MACE-MPA-0 (machine-learned potential) predicts that Co$_{2}$Ni (P4/nmm, tetragonal) has a G$_{VRH}$ of 102.0 GPa, a Young's modulus (Voigt–Reuss–Hill average) of 263.2 GPa, a ν (Hill average) of 0.290, a polycrystalline longitudinal elastic wave velocity v$_{l}$ of 6.208 km s⁻¹, a transverse wave speed c$_{T}$ in a polycrystalline solid of 3.376 km s⁻¹ and a Debye characteristic temperature from elastic data of 505.4 K.
LDA gives Ba2BiTaO6 (P4/mmm) (at 4 GPa) a unit-cell parameter a of 4.206 Å, a c of 8.436 Å, a D$_{calc}$ of 8.464 g/cm^3, an average nearest-neighbor distance of 2.219 Å, a minimum distance from O to its nearest neighbors of 1.911 Å and a d$_{max}$ from O to its first coordination shell of 2.103 Å.
PBEsol gives GdNi5 (P6/mmm) a unit-cell parameter a of 4.825 Å, a c of 3.901 Å, a D$_{calc}$ of 9.517 g/cm^3, an average nearest-neighbor distance of 2.461 Å, a minimum distance from Ni to its nearest neighbors of 2.397 Å and a d$_{max}$ from Ni to its first coordination shell of 2.413 Å. Measurements on it find a = 4.906 Å and a density of 9.07 g/cm³ (CaCu5 type, X-ray density from lattice constants).
PBEsol gives Pb$_{2}$O$_{3}$ (P2$_{1}$/c, monoclinic) (ε_[100] = +3.6%, uniaxial) a m$_{e}$* of 1.36 m_e.
PBEsol predicts that MnFe$_{3}$ (Pm-3m, cubic) (+0.5% biaxial strain parallel to (001)) (remark: doubtful) has a density of states N(E) averaged over approximately E$_{F}$ ± 0.2 eV of 1.599 states/eV per atom, a mean Fermi velocity ⟨v$_{F}$⟩ of 2.814 10⁵ m/s, an elastic strain energy of 0.570 meV atom⁻¹ and a mean in-plane stress σ$_{∥}$ (positive = tensile) of 1.911 GPa.
PBEsol gives TaGeSi (P3212) a unit-cell parameter a of 4.853 Å, a c of 6.644 Å, a D$_{calc}$ of 10.35 g/cm^3 and an average nearest-neighbor distance of 2.608 Å.
GFN1-xTB (tight binding) gives ordered Si$_{0.5}$Ge$_{0.5}$ (Pmma, orthorhombic) (+1.2% biaxial strain parallel to (100)) an elastic strain energy of 3.108 meV atom⁻¹ and a mean in-plane stress σ$_{∥}$ (positive = tensile) of 1.756 GPa.
HSE06 gives ZrPCl (P3m1, trigonal) a calculated lowest direct bandgap of 2.653 eV.